Q: What does r²SCAN give for orthorhombic Cu₃SbSe₄ (Pmm2, No. 25)?
A: The cell volume per atom is 22.9 A^3/atom.
As measured, Cu3SbSe4 (I-42m) has a volume of 22.59 Å³/atom (diffraction).

Q: What does PBEsol give for monoclinic Ca₂ZnO₂I₂ (C2/m, No. 12)?
A: The cell volume per atom is 21.9 A^3/atom.

Q: What does r²SCAN+D4 give for C2H6N10O2 (P-1) (+1% biaxial strain in the (001) plane)?
A: The cell volume per atom is 8.9 A^3/atom.
When unstrained C2H6N10O2 (P-1) is measured, the volume is 8.73 Å³/atom (153 K, diffraction).

Q: What does CHGNet 0.3.0 (machine-learned potential) give for trigonal CoMn (P3m1, No. 156) (-1.2% isotropic strain within the (101̄0) plane)?
A: The cell volume per atom is 10.5 A^3/atom.

Q: What does PET-MAD-S 1.6 (machine-learned potential) give for cubic Sr₃WO₆ (Fm3̄m, No. 225)?
A: The cell volume per atom is 15.3 A^3/atom.

Q: What does PBEsol give for rhombohedral VGaS₂ (R3̄m, No. 166)?
A: The cell volume per atom is 17.0 A^3/atom.

Q: What does MACE-MPA-0 (machine-learned potential) give for TiVNi2Si4 (I4/mmm)?
A: The cell volume per atom is 12.2 A^3/atom.

Task: estimate the SevenNet-l3i5 (machine-learned potential) result for monoclinic NiPtAg₄Cu₁₀ (Pm, No. 6) (under uniaxial strain of -3% in the [001] direction).
Answer: cell volume per atom 13.6 A^3/atom

Task: estimate the GFN1-xTB (tight binding) result for CuAu-ordered Ga₂PAs (+2% isotropic strain within the (001) plane).
Answer: cell volume per atom 23.6 A^3/atom

Task: estimate the GFN1-xTB (tight binding) result for Pb5SnSe6 (C2/m).
Answer: cell volume per atom 25.3 A^3/atom

Q: What does r²SCAN give for orthorhombic Ti₃Ga (Cmcm, No. 63)?
A: The cell volume per atom is 16.2 A^3/atom.
In experiments on Ti3Ga (P63/mmc), the volume is 16.54 Å³/atom (diffraction).

Task: estimate the SevenNet-l3i5 (machine-learned potential) result for tetragonal ScMnGe (P4/nmm, No. 129).
Answer: cell volume per atom 16.9 A^3/atom

Q: What does r²SCAN give for rhombohedral Sc₃Ru₄Sb (R3̄m, No. 166)?
A: The cell volume per atom is 16.3 A^3/atom.

Task: estimate the PBEsol result for rhombohedral NaAg₂AlCl₆ (R3, No. 146) (+1.6% isotropic strain within the (101̄0) plane).
Answer: cell volume per atom 22.1 A^3/atom

Q: What does PET-OMat-S+D3(BJ) (machine-learned potential) give for triclinic Cd₃Hg₅O₈ (P1, No. 1) (at a pressure of 6 GPa)?
A: The cell volume per atom is 14.0 A^3/atom.

Task: estimate the HSE06+D3 result for beta-acetonitrile (C2H3N) (Cmc21) (+4.5% uniaxial strain along [010]).
Answer: cell volume per atom 10.3 A^3/atom
In experiments on unstrained C2H3N (Cmc21), the volume is 10.74 Å³/atom (206 K, diffraction).

Task: estimate the MACE-MPA-0+D3(BJ) (machine-learned potential) result for monoclinic C₆H₈O₅ (P2/c, No. 13) (at a pressure of 2 GPa).
Answer: cell volume per atom 8.2 A^3/atom
As measured, C6H8O5 (P2/c) at ambient pressure has a volume of 8.54 Å³/atom (203 K, diffraction).

Task: estimate the PBEsol result for cubic Cs₂InBiBr₆ (Fm3̄m, No. 225) (-2% isotropic strain within the (001) plane).
Answer: cell volume per atom 38.2 A^3/atom

Task: estimate the PET-MAD-S 1.6 (machine-learned potential) result for tetragonal HfZrTi₂Pd₄Cu₄Ga₄ (I4̄2m, No. 121).
Answer: cell volume per atom 14.9 A^3/atom

Q: What does HSE06 give for spinel CdAl2O4 (Fd-3m) (at 4 GPa)?
A: The cell volume per atom is 10.3 A^3/atom.

Q: What does ωB97X give for LiInO2 (R-3m)?
A: The cell volume per atom is 13.5 A^3/atom.

Q: What does PBEsol give for orthorhombic SbAl₄PAs₄ (Imm2, No. 44) (at a pressure of 2 GPa)?
A: The cell volume per atom is 23.4 A^3/atom.

Q: What does SCAN+rVV10 give for zinc-blende CdSe (F4̄3m, No. 216)?
A: The cell volume per atom is 28.4 A^3/atom.
In the lab, CdSe (P63mc) shows a volume of 28.05 Å³/atom (diffraction).

Task: estimate the PBEsol result for Ag2Te2O7 (Imma) (+1.5% biaxial strain in the (001) plane).
Answer: cell volume per atom 13.1 A^3/atom

Task: estimate the MACE-MPA-0 (machine-learned potential) result for hexagonal Nb₂Mn₃Au (P6₃/mmc, No. 194).
Answer: cell volume per atom 14.6 A^3/atom

Task: estimate the LDA result for RuPt6Ni (P4/mmm).
Answer: cell volume per atom 14.0 A^3/atom

Task: estimate the PBEsol result for monoclinic Sr₂PbO₂S₂ (C2/m, No. 12).
Answer: cell volume per atom 20.5 A^3/atom

Q: What does PET-OMat-S (machine-learned potential) give for orthorhombic RuIrCu₂Al₂ (Fmm2, No. 42)?
A: The cell volume per atom is 13.9 A^3/atom.

Task: estimate the PBEsol result for InTe-I (-2.4% isotropic strain within the (100) plane).
Answer: cell volume per atom 29.7 A^3/atom
Experiment gives unstrained InTe (Fm-3m) a volume of 29.22 Å³/atom (diffraction).

Task: estimate the r²SCAN+rVV10 result for tetragonal PbS (I4/mmm, No. 139).
Answer: cell volume per atom 26.3 A^3/atom
Experimentally, PbS (Fm-3m) has a volume of 25.86 Å³/atom (120 K, diffraction).

Q: What does PBEsol give for Na5H4F (R-3m)?
A: The cell volume per atom is 13.4 A^3/atom.

Q: What does PET-OMat-S (machine-learned potential) give for monoclinic Pd₃Pt₃Ge₈ (Pm, No. 6) (ordered Pm structure with 75% unlike-atom pairs)?
A: The cell volume per atom is 18.2 A^3/atom.